Simulation summary

At the LDA level, AlBAs2 (space group R3m) shows a calculated band gap Eg of 0.33 eV.

According to PBEsol, Ru3RhCo2Al6 (space group Cmmm) (biaxially strained by -0.8% in the (001) plane) has a calculated band gap Eg of 0.00 eV.

At the mBJ level, ZnSnPAs (space group I212121) (uniaxial [001] strain of -1.5%) shows a calculated band gap Eg of 1.23 eV.

According to GW (G₀W₀@PBE), In2GaP3 (space group P3m1) has a calculated band gap Eg of 1.23 eV.

According to HSE06@PBE, BaPbHf2O6 (space group I4mm) has a calculated band gap Eg of 4.81 eV.

According to PBE, O3-sodium chromite (space group R-3m) (with the lattice vectors of NaMoO2) has a calculated band gap Eg of 1.37 eV.

Experimentally, Sr2CaMoO6 (P21/c) at ambient pressure has an optical gap of 2.7 eV (at room temperature, from the onset of optical absorption). At the PBE level, Sr2CaMoO6 (space group Fm-3m) (at 4 GPa) shows a calculated band gap Eg of 2.12 eV.

As measured, AlN (P63mc) has a band gap of 6.02 eV (298 K, direct). At the HSE06 level, wurtzite AlN (space group P63mc) shows a calculated band gap Eg of 5.60 eV.